TaHfO3N in P2_1 by r2SCANh -> calculated band gap Eg 4.09 eV; vs lab value: Ta0.5Hf0.5N0.5O1.5 (alloy, P21/c): band gap 2.27 eV (diffuse reflectance)
CaLi3NaC18As in P3m1 by DFT-r2SCAN -> volume per atom 10.6 Å³ per atom
OsRuMnV in F-43m by DFT-r2SCAN -> magnetic moment 1.00 μB per atom
TaSc2C2N in P-3m1 by DFT-r2SCAN -> volume per atom 11.6 Å³ per atom
HfYBaN3 in C2/c by HSEsol -> ion-clamped dielectric constant 6.42, frequency of the lowest-lying optic mode at the zone centre 59 cm⁻¹, highest zone-centre phonon wavenumber with the longitudinal-optical (LO) correction 786 cm⁻¹
AgSi2As3 in Cmc21, (310) surface by DFT-r2SCAN -> specific surface energy 0.61 J/m^2
Sn7Ti6O26 in P2_1/c by HSE06, on the structure from r2SCAN -> high-frequency dielectric constant (HSE06) 4.66
V4Re3Os in Im-3m by phonons alone in r2SCAN, at 300 K -> electron MFP at 300 K from r²SCAN 9.8 nm
ordered In0.4Al0.6Sb in C222_1 by r2SCAN+rVV10 -> rigidity modulus 28 GPa, Young's modulus (Y) 71 GPa
ordered Sr0.75Ca0.25HfO3 in Pm by DFT-HSE06 -> volume per atom 13.4 Å³ per atom
Ta3Ti in R3m by phonons alone in r2SCAN, at 300 K -> electron MFP at 300 K from r²SCAN 1.6 nm
La3Ti2Ge4N11 in P42bc by HSE06, on the structure from r2SCAN -> high-frequency dielectric constant (HSE06) 5.65
SnLi3Ge2(1 1 2) in Cmcm by r2SCAN+rVV10 (remark: perhaps lowered by a distortion) -> specific surface energy 0.58 J/m^2
ThInY2N2 in P6_3/mmc by DFT-PBEsol -> magnetic moment 0.00 μB per atom
VNb2Na3Te6 in P6_3/mcm by r2SCAN+rVV10 -> magnetic moment 0.00 μB per atom
Nb2Ti2CN3 in R-3m by DFT-r2SCAN -> volume per atom 10.3 Å³ per atom
PbAg3Li3Br8 in R-3m by r2SCAN+rVV10 -> volume per atom 24.4 Å³ per atom
1T-hafnium disulfide in P-3m1 by r2SCAN+rVV10 -> E_f -1.81 eV/atom
In4Te2S in P21212 by r2SCAN+rVV10 -> magnetic moment 0.00 μB per atom
ε-tricopper antimonide by DFT-r2SCAN -> volume per atom 14.6 Å³ per atom
NaDy2NbO6 in P21/c by DFT-HSE06 (remark: 4f levels left out) -> calculated Eg (direct) 5.34 eV
CdMg5S6 in C2/m by DFT-r2SCAN -> volume per atom 18.1 Å³ per atom
TiHgK2O4 in Pnma by HSE06+D3 -> magnetic moment 0.00 μB per atom
AlMoWB2 in Cmcm by DFT-r2SCAN -> E_f -0.39 eV/atom
Y13Li3O10N6 in R-3m by r2SCAN, for the best-conducting or the mean polarisation -> energy of the lowest-lying plasmon mode for the most conducting or the mean polarization 1.95 eV
Mg6Se5S in C2/m by DFT-r2SCAN -> bulk modulus K 69 GPa
Ta2LiAsTe2 in P6_3/mmc by DFT-r2SCAN -> E_f -0.59 eV/atom
Ba2CdTe3 in Pnma by r2SCAN+rVV10 -> rigidity modulus 17 GPa, Young's modulus (Y) 45 GPa
AlGe8As(0001) in R3m by r2SCAN+rVV10 (remark: may be polar) -> specific surface energy 1.32 J/m^2
Mn3B4 in Immm by DFT-r2SCAN -> r2SCAN full-QHA average linear CTE at 300 K 7.6 ppm/K, percentage of the positive CTE contribution offset by negative-Grüneisen modes at 300 K (r2SCAN) 0.00 %
TiCaCl6 in P321 by r2SCAN+U+rVV10 -> volume per atom 25.4 Å³ per atom
nickel orthosilicate spinel(2 1 1) by r2SCAN+U -> specific surface energy 2.04 J/m^2